1. SrPdIn2 (Cmcm): phonons alone in r²SCAN, at 300 K mean free path of electrons at 300 K in r2SCAN, with any correction for spin-orbit coupling 9.2 nm, phonon-limited resistivity at 300 K in r2SCAN, with any correction for spin-orbit coupling 21.43 μΩ cm
2. cristobalite-type BAsO4: r2SCAN density 3.61 g/cm³, energy above competing phases -58 meV/atom [experiment: density = 3.64 g/cm³ (tetragonal, 298 K)]
3. zinc-blende CoO (F-43m): HSE06 formation energy -1.49 eV/atom [experiment: CoO (Fm-3m): formation enthalpy = -237.9 kJ/mol, or -1.233 eV/atom]
4. LiMgVO4 (Cmcm): LDA volume 10.3 Å³/atom [experiment: volume = 10.80 Å³/atom (293 K, diffraction)]
5. Bi2SeS2 (R-3m): AMSET without the carriers' screening of phonons (r²SCAN's bands fitted to HSE06's, with spin-orbit coupling) share of polar phonons in the pure crystal's scattering of holes at 600 K 87 %, ratio of the best axis's peak power factor with holes at 600 K by AMSET to the worst axis's at that doping 1.1, peak power factor with holes at 600 K by AMSET along the best axis 15.8 μW/(cm K²), conductivity with 10¹⁹ holes per cm³ at 600 K by AMSET 10 S/cm, mobility with 10¹⁹ holes per cm³ at 600 K by AMSET 6 cm²/(V s)
6. Ruddlesden-Popper La2CoO4 (I4/mmm), (101) surface: r2SCAN surface energy 0.89 J/m2
7. Ba2Pd7 (R-3m): r2SCAN magnetic moment 0.00 μB/atom
8. Na2PdSe2 (Cmc2_1): HSE06+D3 magnetic moment 0.00 μB/atom
9. Cs2LiIr(CN)6 (Fm-3m): r2SCAN formation energy -0.32 eV/atom
10. CaLaGe3 (Fmmm): PBEsol density 5.29 g/cm³, energy above competing phases 42 meV/atom, states at Fermi level 0.21 per eV per atom
11. Hf4CuN2 (Cmcm), temperature: 300, grain: 20, mass of: N, mass: 56.0: Boltzmann equation in the hybrid HSE06, with N's mass set to 56 (remark: without scattering by electrons; metallic, and in good metals electrons carry most of the heat; the lattice part leaves out scattering by electrons, so may be too high) mean lattice thermal conductivity at 300 K by the Boltzmann equation in HSE06, with one element's mass changed 11.77 W/(m K), lattice thermal conductivity in its best direction at 300 K by the Boltzmann equation in HSE06, with one element's mass changed 14.85 W/(m K), lattice thermal conductivity in its worst direction at 300 K by the Boltzmann equation in HSE06, with one element's mass changed 9.77 W/(m K), ratio of the best direction's lattice thermal conductivity to the worst's at 300 K by the Boltzmann equation in HSE06, with one element's mass changed 1.52, mean lattice thermal conductivity with one isotope of each element at 300 K by the Boltzmann equation in HSE06, with one element's mass changed 11.89 W/(m K), lattice thermal conductivity along a at 300 K by the Boltzmann equation in HSE06, with one element's mass changed 14.85 W/(m K)
12. alpha-ZnP2 (P4_32_12): AMSET without the carriers' screening of phonons (r²SCAN's bands fitted to HSE06's, with spin-orbit coupling) share of polar phonons in the pure crystal's scattering of electrons at 600 K 97 %, ratio of the best axis's peak power factor with electrons at 600 K by AMSET to the worst axis's at that doping 9.8, peak power factor with electrons at 600 K by AMSET along the best axis 45.4 μW/(cm K²), conductivity with 10¹⁹ electrons per cm³ at 600 K by AMSET 49 S/cm, mobility with 10¹⁹ electrons per cm³ at 600 K by AMSET 31 cm²/(V s)